We ran r2SCAN on Y₃MgRu₂ [P4/mmm, no. 123] and found that its volume is 22.6 Å³/atom. When Ag₂BaSnTe₄ [I-42m, no. 121] is calculated with r2SCAN+rVV10, the volume is 33.4 Å³/atom. When RbNa₂BP₂ [I4/mmm, no. 139] is calculated with r2SCAN+rVV10, the volume is 26.0 Å³/atom. When CoIrP [F-43m, no. 216] is calculated with r2SCAN, the volume is 12.8 Å³/atom. When sodium trititanate (Na₂Ti₃O₇) [P2₁/m, no. 11] is calculated with r2SCAN+rVV10, the volume is 11.9 Å³/atom. Experiment gives it a volume of 12.16 Å³/atom (diffraction). When Lu₂BiSbO₆ [R3, no. 146] is calculated with r2SCAN+D4, the volume is 16.1 Å³/atom. When Zr₅Pb₃Te [P6₃/mcm, no. 193] is calculated with PBEsol, the volume is 22.6 Å³/atom. When Ta₂WCN₂ [P3m1, no. 156] is calculated with r2SCAN, the volume is 10.7 Å³/atom. When bismuth tantalate (BiTaO₄) [Pnna, no. 52] is calculated with HSE06, the volume is 13.9 Å³/atom. In the lab, it shows a volume of 13.72 Å³/atom (diffraction). When Sr₂CoSbO₆ [I4/mmm, no. 139] is calculated with r2SCAN+U, the volume is 12.4 Å³/atom. We ran r2SCAN on NdOs₂BeB [F222, no. 22] and found that its volume is 15.9 Å³/atom. When B2 LiTl is calculated with r2SCAN, the volume is 20.5 Å³/atom. As measured, it has a volume of 20.32 Å³/atom (diffraction).